Calculated properties

According to PBE, a 2D slab of ordered GeS0.5Se0.5 (uniaxial Δa/a0 = +4% at fixed transverse dimensions, with a the shortest lattice vector) has a calculated smallest direct gap of 1.212 eV.
According to HSE06@PBE, monoclinic ordered Hf0.5Zr0.5O2 (Pc, monoclinic) ((001) in-plane biaxial strain of -0.5%) has a calculated smallest direct gap of 6.250 eV.
At the BLYP level, zinc-blende ZnS shows a calculated smallest direct gap of 1.772 eV. Experimentally, ZnS (F-43m) has a band gap of 3.66 eV (zincblende, 300 K).
At the HSE06 level, MgZn4O5 (R3m) shows a calculated smallest direct gap of 2.708 eV. Experimentally, Zn0.8Mg0.2O (alloy, Fm-3m) has a smallest direct gap of 4.73 eV (film, abstract says band gap).
According to r²SCANh, monoclinic O8RhSr4Ta (C2/m, monoclinic) has a calculated smallest direct gap of 2.402 eV.
At the HSE06@PBE level, Ga3AlAs4 (Pmm2) shows a calculated smallest direct gap of 1.567 eV. As measured, Ga0.75Al0.25As (alloy, F-43m) has a band gap of 1.81 eV (film, 300 K, direct, reflectivity).
According to SCAN, ilmenite-type lithium tantalate (R-3, rhombohedral) has a calculated smallest direct gap of 4.847 eV. Experimentally, LiTaO3 (R3c) has a smallest direct gap of 4.9 eV (298 K).
At the PBEsol level, triclinic Al5InO12W (P1, triclinic) ((001) in-plane biaxial strain of -0.5%) shows a calculated smallest direct gap of 2.881 eV.
According to PBE, tetragonal Ba2HfO6Zr (P4/mmm, tetragonal) (+1.5% [100] uniaxial strain) has a calculated smallest direct gap of 3.300 eV.
According to HSE06, trigonal ordered GeS1.75Se0.25 (P3m1, trigonal) ((0001) in-plane biaxial strain of +1%) (remark: doubtful: the step to a band edge, which was taken from another method's bands, may not hold here) has a calculated smallest direct gap of 1.351 eV.
According to PBE, orthorhombic ordered CdS0.75Te0.25 (Amm2, orthorhombic) (under biaxial strain of +3% in the (010) plane, other dimensions fixed) has a calculated smallest direct gap of 0.220 eV.
At the PBEsol level, monoclinic Ge2S5Sb2 (Cm, monoclinic) ((001) in-plane biaxial strain of -2%) (remark: doubtful: the gap is so narrow that the bands may be crossed or inverted) shows a calculated smallest direct gap of 0.138 eV.
At the PBE+D2 level, tetragonal MgS2Sn (P4mm, tetragonal) shows a calculated smallest direct gap of 1.290 eV.
According to PBE, orthorhombic BiHf2KO6 (Amm2, orthorhombic) ((100) in-plane biaxial strain of +1.5%) has a calculated smallest direct gap of 3.955 eV.
At the PBE level, tetragonal Al3La2O9Y (P4/mmm, tetragonal) (under biaxial strain of +1.5% in the (001) plane, other dimensions fixed) shows a calculated smallest direct gap of 3.407 eV.
At the PBE level, stishovite (SiO2) (P42/mnm) shows a calculated smallest direct gap of 5.372 eV. As measured, SiO2 (P42/mnm) has an optical gap of 8.75 eV (single crystal, 290 K, optical absorption threshold).
According to HSE06, germanium-I has a calculated smallest direct gap of 0.315 eV.
At the r²SCAN+D4 level, monoclinic CdMg3O8Zn4 (Pm, monoclinic) shows a calculated smallest direct gap of 1.942 eV.
According to HSEsol, trigonal Bi4GeTe7 (P-3m1, trigonal) has a calculated smallest direct gap of 0.665 eV. In experiments on it, the band gap is 0.21 eV (electrical resistivity).
According to HSE06@PBE, Li7BiO6 (R3) has a calculated smallest direct gap of 3.835 eV.
At the HSE03 level, monoclinic Pb3S2Se (C2/m, monoclinic) (+4.5% shear, axes [001] and [010]) shows a calculated smallest direct gap of 0.766 eV.
At the PBE0 level, rhombohedral Mg2O6SiSn (R3, rhombohedral) (under biaxial strain of +3% in the (0001) plane, other dimensions fixed) shows a calculated smallest direct gap of 5.323 eV.
At the PBE level, trigonal ordered In0.5Ga0.5P (P3m1, trigonal) ((0001) in-plane biaxial strain of -1.6%) shows a calculated smallest direct gap of 0.581 eV. When unstrained In0.5Ga0.5P (alloy, F-43m) is measured, the band gap is 1.98 eV.
According to PBE, trigonal Cd2S2SeZn (P3m1, trigonal) (+1.2% [11-20] uniaxial strain) has a calculated smallest direct gap of 0.987 eV.